DFT results

Q: What does DFT-r2SCAN give for Ba3Ir2O9 [P6_3/mmc]?
A: The energy relative to competing phases is -28 meV atom⁻¹.

Q: What does DFT-r2SCAN give for MgW6O12 [R-3] (temperature: 300, grain: 50)?
A: The highest principal lattice thermal conductivity (LTC) at 300 K from an r2SCAN phonon BTE calculation is 14.15 W/mK, the Tr(κL)/3 of the isotopically pure material at 300 K (BTE, r2SCAN functional) is 13.70 W/mK, the four-phonon contribution to the total scattering rate of heat-carrying phonons at 300 K (BTE, r2SCAN) is 2.1 %, the κ-weighted median phonon MFP (r2SCAN, BTE, 300 K) is 164.5 nm, the lattice thermal conductivity κa at 300 K from r2SCAN BTE calculations is 14.15 W/mK and the phonon thermal conductivity along b at 300 K from r²SCAN Boltzmann transport calculations is 14.15 W/mK.

Task: estimate the DFT-r2SCAN result for Ti6MnFe14Si7 [R-3].
Answer: crystal density 7.02 g/cm^3, energy relative to competing phases 25 meV atom⁻¹, cohesive energy 5.08 eV per atom and density of states at the Fermi level 0.37 per eV per atom

Task: estimate the Boltzmann equation in the hybrid HSE06 result for RbAg3Sc2Te5 [Cmcm] (temperature: 300).
Answer: mean fractional phonon linewidth ⟨Γ/ω⟩ at T = 300 K from HSE06 10.0 %

Task: estimate the DFT-r2SCAN result for the (114) surface plane of Mn5SiB2 [I4/mcm].
Answer: γ_surf 2.4 J m-2

Task: estimate the DFT-r2SCAN result for HfTaIr6B8 [P-6].
Answer: formation energy from the elements -0.4 eV per atom

Q: What does strained cells' stresses (r2SCAN+rVV10) give for Zn2SnAs2I2 [P-4m2] (temperature: 600, bands: hse06, carriers: electrons, doping: 19)?
A: The longitudinal elastic modulus (AMSET input) is 49 GPa.

Task: estimate the Kwant, on bands from HSE06 with spin-orbit coupling result for Mg3In2GaAs3Se3 [Pmm2] (donors: 5, acceptors: 5, bias: 0.3).
Answer: J_tunnel at 0.3 V reverse bias 5.4 log₁₀ of A/cm², zero-bias specific tunnel resistance -5.4 log₁₀ of Ω cm² and forward peak current density of the tunnel junction 3.9 log₁₀ of A/cm²

Task: estimate the G0W0 from PBEsol result for Rh2MnPb [Fm-3m].
Answer: G0W0/PBEsol hot-electron lifetime at 2 eV 4.0 fs, electron inelastic mean free path at 2 eV (G0W0 on top of PBEsol) 1.9 nm, electron inelastic mean free path at 5 eV (G0W0 on top of PBEsol) 1.0 nm, hole lifetime at 2 eV (G0W0 on PBEsol) 6.0 fs, PBEsol+G₀W₀ inelastic mean free path (IMFP) of 2 eV holes 1.1 nm and ratio of majority-spin to minority-spin electron inelastic mean free paths at 2 eV (G0W0 on PBEsol) 5.6

Task: estimate the HSE06 with independent particles result for CaLaCoPtO6 [Pc] (wavelength: 193).
Answer: absorption coefficient α at λ = 193 nm from the HSE06 band structure 73.92 per μm and electronic dielectric constant ε∞ (HSE06, IPA) 5.96

Task: estimate the DFT-r2SCAN result for Mn2TiO6 [P4_2/mnm] (temperature: 300).
Answer: four-phonon contribution to the total scattering rate of heat-carrying phonons at 300 K (BTE, r2SCAN) 5.5 % and κ-weighted median phonon MFP (r2SCAN, BTE, 300 K) 55.3 nm

Task: estimate the DFT-r2SCAN result for HfTa7Fe10Sb8 [R3m].
Answer: maximum on-site magnetic moment 2.14 μB, μ0M 0.13 T, absolute value of the spin polarization at EF 80 % and min(E_non-FM) − EFM 14 meV per magnetic atom

Q: What does DFT-PBEsol give for the (001) surface plane of CsIn2SbAs [Pmmn]?
A: The γ_surf is 0.2 J m-2.

Q: What does r2SCAN+rVV10 give for Cs4Cd3Te7 [Cm]?
A: The magnetic moment is 0.0 μB/atom.

Q: What does DFT-r2SCAN give for AlSb2O6 [P4_2/mnm]?
A: The width of the transparency window above the lowest plasmon is 2.16 eV, the photon-energy span of the hyperbolic band is 0.00 eV, the C*ab is 16, the L* colour parameter is 25, the a* is -2 and the b* is -16.

Q: What does r2SCAN+rVV10, from the optical spectrum give for tantalum monocarbide [P6_3/mmc]?
A: The intraband plasma frequency is 4.43 eV.
As measured, TaC (Fm-3m) has a plasma energy of 7.9 eV (fit to optical phase data).

Q: What does r2SCAN+rVV10 give for the (2-10) surface plane of Sn7Te2Cl10 [P1]?
A: The γ_surf is 0.2 J m-2.

Task: estimate the DFT-r2SCAN result for Cr9C7N2 [Amm2].
Answer: volume 8 Å3/atom

Task: estimate the DFT-PBEsol result for Hg2Ta3Se6 [P3m1].
Answer: volume 23 Å3/atom

Task: estimate the r2SCAN+U result for LuCu6Ta7O22 [P2/c].
Answer: computed energy gap 2.1 eV

Task: estimate the DFT-PBEsol result for Zr4B4BiS [P-6m2].
Answer: G-modulus 114 GPa and E-modulus 279 GPa

Task: estimate the r2SCAN+rVV10 result for Ba3NTe [Pm-3m].
Answer: B0 41 GPa

Task: estimate the DFT-HSE06 result for ordered LaGa0.5Al0.5O3 [P2_1/c] (temperature: 300).
Answer: HSE06 lattice thermal conductivity κ_lat in the c direction at 300 K from the phonon Boltzmann equation 4.83 W/mK

Q: What does r2SCAN with the coupling to phonons give for Y3AlO [Pm-3m] (spin-orbit: if heavy)?
A: The electronic heat capacity coefficient calculated with r2SCAN, after any correction for spin-orbit interaction is 9.77 mJ/(mol K²).

Task: estimate the DFT-r2SCAN result for LaInSb2 [Pnma].
Answer: volume 30 Å3/atom

Q: What does DFT-r2SCAN give for SrPt2Si [R-3m]?
A: The crystal density is 9.89 g/cm^3, the energy relative to competing phases is 144 meV atom⁻¹, the cohesive energy is 5.36 eV per atom and the density of states at the Fermi level is 0.42 per eV per atom.

Task: estimate the DFT-r2SCAN result for Mo2Re [P-3m1].
Answer: magnetic moment 0.0 μB/atom

Task: estimate the r2SCAN+U+rVV10 result for TaVO5 [P2_1/c].
Answer: magnetic moment 0.0 μB/atom

Task: estimate the DFT-r2SCAN result for BiCd2BF4 [I-4].
Answer: electronic dielectric permittivity εel (r2SCAN meta-GGA) 4.76

Task: estimate the DFT-HSE06 result for Pb2AlTaO6 [Fm-3m].
Answer: formation energy from the elements -2.2 eV per atom

Task: estimate the DFT-r2SCAN result for the (11-20) surface plane of ordered ZnIn0.75Al0.25PTe [R3m].
Answer: γ_surf 0.6 J m-2

Q: What does r2SCAN+rVV10 give for the (001) surface of Cs2TiTe3 [Cmcm]?
A: The γ_surf is 0.3 J m-2.